DFT results

r²SCAN+rVV10 gives W$_4$Pt$_3$ (No. 107) a D(E) averaged from about 0.2 eV below to about 0.2 eV above E$_F$ of 0.569 states/eV per atom.

PBEsol gives TbAl4 (Imma) (-3% biaxial strain in the (001) plane) a D(E) averaged from about 0.2 eV below to about 0.2 eV above E$_F$ of 1.551 states/eV per atom, a spin polarization near the Fermi level of -85.80 %, a largest on-site spin moment of 5.910 μ_B, a strain energy E$_s$ of 16.37 meV/atom and a ⟨σ$_∥$⟩ (tension positive) of -5.085 GPa.

HSE06@PBE predicts that InGa3Al2Sb6 (Cm) (-1.6% uniaxial strain along [010]) has a theoretical minimum direct band gap of 0.815 eV.

PBEsol gives GaAl$_5$P$_6$ (No. 8) (-1.6% uniaxial strain along [010]) a length of lattice vector a of 20.18 Å, a cell length b of 3.806 Å, a lattice constant c of 6.727 Å, a theoretical density of 2.668 g/cm³, a mean nearest-neighbor separation of 2.356 Å and a shortest Al nearest-neighbour distance of 2.356 Å.

PBE predicts that In$_2$GaAlSb$_4$ (No. 156) has a cell volume per atom of 33.3 Å³ per atom.

r²SCAN gives SiO$_2$ (No. 33) a theoretical minimum direct band gap of 6.186 eV. Experiment gives SiO2 (P42/mnm) an optical gap of 8.75 eV (single crystal, 290 K, optical absorption threshold).

PBEsol predicts that ordered Ga$_{0.25}$Al$_{0.75}$N (No. 6) (Pm order with 38% unlike pairs) has an energy relative to the Pm ordering with 33% unlike pairs of -0.269 meV/atom.

PET-OMat-S (machine-learned potential) predicts that a sheet of MnBi2S4 (remark: without LO-TO splitting) has a highest-frequency Γ mode without LO–TO splitting of 273 cm^-1.

r²SCAN predicts that Cu6SeS5 (Cm) has a shortest Se nearest-neighbour distance of 2.245 Å and a largest Se–ligand distance in the first coordination shell of 2.371 Å.

PBE gives Mn2Rh2SbPb3 (Pm) a theoretical density of 10.21 g/cm³, a mean nearest-neighbor separation of 2.718 Å, a length of lattice vector a of 5.430 Å, a cell length b of 4.275 Å, a lattice constant c of 7.419 Å and a conventional-cell β of 90.01 degrees.

PBE predicts that Lu4ScGaAl2O12 (R3) (-1.2% uniaxial strain along [1-100]) has a theoretical minimum direct band gap of 3.866 eV.

rVV10 gives SnTiS$_2$Se$_2$ (No. 156) a theoretical density of 4.607 g/cm³, a mean nearest-neighbor separation of 2.587 Å, a length of lattice vector a of 3.685 Å, a lattice constant c of 11.91 Å and a ⟨d$_{NN}$⟩ (Ti site, 6-fold coordination) of 2.556 Å.

r²SCAN gives ordered CdS$_{0.5}$Se$_{0.5}$ (No. 26) a cell volume per atom of 27.2 Å³ per atom.

LDA gives diamond-cubic Ge (Fd-3m) a B$_0$ of 71 GPa. When Ge (Fd-3m) is measured, the bulk modulus is 75 GPa (4-coordinated).

r²SCAN gives NbTi2Mo3N6 (P3m1) a cell volume per atom of 10.0 Å³ per atom.

PBE gives Mo$_2$Cr$_2$CN$_3$ (No. 156) (+1.5% biaxial strain in the (10-10) plane, other dimensions held) (remark: doubtful) a mean nearest-neighbor separation of 2.099 Å, a shortest C nearest-neighbour distance of 2.062 Å and a largest C–ligand distance in the first coordination shell of 2.194 Å.

PBE+U+D3 gives Cu$_2$InAlO$_4$ (No. 12) (-0.5% biaxial strain in the (010) plane) (remark: doubtful) a directionally averaged hole effective mass (harmonic mean) of 2.551 m_0.

PBEsol predicts that Cs$_2$CdSnBr$_5$Cl (No. 38) (on the lattice of Cs2PbSnBr5Cl) has a mean nearest-neighbor separation of 3.036 Å and a ⟨d$_{NN}$⟩ (Cd site, 6-fold coordination) of 2.832 Å.

PBE predicts that AlAsO4 (P3121) (+3% biaxial strain in the (0001) plane) has a (0001) out-of-plane strain of -1.353 %.

LDA predicts that Pb$_2$HgSe$_3$ (No. 164) (remark: without LO-TO splitting) has a highest-frequency Γ mode without LO–TO splitting of 146 cm^-1.

PBE predicts that CuIn (R-3m) (at 20 GPa) has a length of lattice vector a of 2.948 Å, a lattice constant c of 12.28 Å, a theoretical density of 9.614 g/cm³, a mean nearest-neighbor separation of 2.662 Å, a shortest In nearest-neighbour distance of 2.662 Å and a largest In–ligand distance in the first coordination shell of 2.662 Å.

PBE gives Cs6CdZnBr10 (I-42m) (+1% biaxial strain in the (001) plane) a theoretical minimum direct band gap of 3.267 eV.

RPBE gives Li4ZrTiSi2O10 (P4mm) (+2.4% biaxial strain in the (001) plane, other dimensions held) a theoretical minimum direct band gap of 3.418 eV.

PBEsol gives La$_2$FeAlO$_6$ (No. 123) a length of lattice vector a of 3.777 Å, a lattice constant c of 7.614 Å, a theoretical density of 6.981 g/cm³ and a mean nearest-neighbor separation of 2.041 Å.

r²SCAN+D3(BJ) gives NbWSSe3 (P3m1) (+2% biaxial strain in the (0001) plane) a length of lattice vector a of 3.414 Å, a lattice constant c of 12.66 Å, a theoretical density of 7.092 g/cm³, a mean nearest-neighbor separation of 2.535 Å, a shortest Nb nearest-neighbour distance of 2.473 Å and a largest Nb–ligand distance in the first coordination shell of 2.604 Å.

PBE+U predicts that monoclinic double perovskite La$_2$MnFeO$_6$ has a length of lattice vector a of 5.520 Å, a cell length b of 5.569 Å, a lattice constant c of 9.800 Å and a conventional-cell β of 123.3 degrees.

PBE predicts that LiFeAs (No. 129) (spins alternating (001) planes) has a net magnetic moment μ of 0.00 μ_B/atom.

GFN1-xTB (tight binding) gives Si$_3$C$_5$ (No. 215) a cell volume per atom of 9.7 Å³ per atom.

SevenNet-l3i5 (machine-learned potential) gives Pb$_5$CdS$_4$Se$_2$ (No. 12) a cell volume per atom of 27.0 Å³ per atom.

PBE predicts that BaSn2S3 (Cmcm) has a D(E) averaged from about 0.4 eV below to about 0.4 eV above E$_F$ of 0.319 states/eV per atom.

PBE+D3(BJ) predicts that BiNbSe$_4$ (No. 10) (+3% biaxial strain in the (100) plane) has a length of lattice vector a of 5.639 Å, a cell length b of 3.834 Å, a lattice constant c of 7.161 Å, a theoretical density of 6.632 g/cm³, a mean nearest-neighbor separation of 2.658 Å and a shortest Nb nearest-neighbour distance of 2.582 Å.

LDA gives Cs$_2$CdSe$_2$O$_6$ (No. 166) a cell volume per atom of 17.8 Å³ per atom. In experiments on Cs2CdSe2O6 (R-3m), the volume is 18.52 Å³/atom (298 K, diffraction).